Calculated properties

| Compound | Space group | System | Functional | Remark | Result | expt. |
|---|---|---|---|---|---|---|
| B2 AuLu | - | biaxial ε<sub>∥</sub> = +3%, (001) plane | r2SCAN meta-GGA | - | basal-plane ρ<sub>e</sub>-ph at 300 K 20.30 uOhm cm; ρ<sub>c</sub> (phonon-limited, 300 K) 20.98 uOhm cm; λ<sub>ep</sub> 0.543; electronic mean free path at T = 300 K 5.698 nm | - |
| Ba<sub>2</sub>N | R-3m, rhombohedral | biaxial ε<sub>∥</sub> = +3%, (0001) plane | DFT (PBEsol) | - | density of states N(E) averaged over approximately E<sub>F</sub> ± 0.2 eV 0.635 states/eV per atom; mean magnitude of the group velocity on the Fermi surface 2.767 10⁵ m/s; direction-averaged Drude plasma frequency 2.111 eV; ab-plane unscreened plasma frequency 2.487 eV; c-axis unscreened plasma energy 0.996 eV; (ρλ)_avg over directions 32.67 10⁻¹⁶ Ω m² | - |
| 2H-InAgO<sub>2</sub> | P6<sub>3</sub>/mmc, hexagonal | - | GW (G0W0@PBE) | - | computed smallest direct gap 2.218 eV | InAgO2 (3-layer polytype, R-3m): smallest direct gap 3.0 eV (powder, diffuse reflectance) |
| Ca2PI | R-3m | -0.8% biaxial strain in the (11-20) plane | PET-OMat-S+D3(BJ) (machine-learned potential) | - | mean atomic volume 28.1 Å³ per atom | unstrained Ca2PI (R-3m): volume 29.75 Å³/atom (diffraction) |
| Al<sub>3</sub>SrBa<sub>2</sub>Ge<sub>3</sub>H<sub>3</sub> | R3, rhombohedral | - | DFT (PBEsol) | - | hole effective mass m<sub>h</sub>* harmonically averaged over directions 1.034 m_e; Hill shear modulus 40.42 GPa; Young's modulus (Voigt–Reuss–Hill average) 96.04 GPa; highest Gamma-point phonon wavenumber of the calculated cell 1236 cm-1; mixing energy relative to BaAlGeH and SrAlGeH in the P3m1 structure 1.822 meV/atom; ν<sub>VRH</sub> 0.188 | - |
| Al<sub>2</sub>CuAg | P-6m2, hexagonal | - | EAM (force field) | doubtful: it relaxed to a cell whose proportions differ from the given one's by over 8% | second-order elastic constant C<sub>44</sub> 21.32 GPa; ν<sub>VRH</sub> 0.371; polycrystalline longitudinal sound velocity 4.867 km/s; speed of sound (shear waves, polycrystal) 2.205 km/s; Debye characteristic temperature from elastic data 296.1 K | - |
| TiTaZrAl5 | P4/mmm | - | PET-OMAD-S (machine-learned potential) | without LO-TO splitting | highest-frequency Γ mode without LO–TO splitting 314 cm-1 | - |
| GaP | - | (001)-plane biaxial strain: +1.6%, cell clamped out of plane | GFN1-xTB (tight binding) | - | E<sub>strain</sub> 5.385 meV/atom; average in-plane stress (tensile positive) 2.304 GPa | - |
| zinc-blende BP | F-43m, cubic | biaxial ε<sub>∥</sub> = +0.75%, (110) plane | DFT (PBE) | - | mean atomic volume 11.9 Å³ per atom | unstrained BP (F-43m): volume 11.68 Å³/atom (diffraction) |
| alpha-CsCl | Pm-3m, cubic | at 4.5 GPa | DFT (PBEsol) | - | cell length a 3.862 Å; density ρ 4.855 g/cc; average nearest-neighbor distance 3.344 Å; min. Cl–1NN distance 3.344 Å; first-shell Cl bond distance (max.) 3.344 Å; ΔV/V -14.66 % | CsCl (CsCl type, Pm-3m) at ambient pressure: a = 4.11 Å, density 3.988 g/cm³ |
| L10 ZnNi | - | - | r2SCAN meta-GGA | - | bulk resistivity × MFP, basal plane 13.81 10⁻¹⁶ Ω m²; product of resistivity and electron mean free path along the c direction 6.343 10⁻¹⁶ Ω m² | - |
| GaBP<sub>2</sub> | P3m1, trigonal | biaxial ε<sub>∥</sub> = +2%, (0001) plane | DFT (PBEsol) | - | speed of sound (shear waves, polycrystal) 4.564 km/s; Debye characteristic temperature from elastic data 593.5 K | - |
| δ-SnAu | - | biaxial ε<sub>∥</sub> = +1%, (11-20) plane | DFT (PBEsol) | - | density of states N(E) averaged over approximately E<sub>F</sub> ± 0.2 eV 0.321 states/eV per atom; mean magnitude of the group velocity on the Fermi surface 11.34 10⁵ m/s; E<sub>strain</sub> 0.949 meV/atom; average in-plane stress (tensile positive) 0.760 GPa | - |
| AuAg2In | P-3m1 | - | DFT (PBEsol) | - | electron-phonon resistivity at 300 K 6.1 uOhm cm | - |
| Mo<sub>3</sub>HfN<sub>4</sub> | P-6m2, hexagonal | - | PET-MAD-S 1.6 (machine-learned potential) | - | second-order elastic constant C<sub>44</sub> 137.1 GPa; ν<sub>VRH</sub> 0.272; polycrystalline longitudinal sound velocity 6.619 km/s; speed of sound (shear waves, polycrystal) 3.703 km/s; Debye characteristic temperature from elastic data 563.3 K | - |
| alpha-Sn | Fd-3m, cubic | - | DFT (PBEsol) | - | compression modulus 42 GPa | bulk modulus 42.5 GPa (semiconducting form) |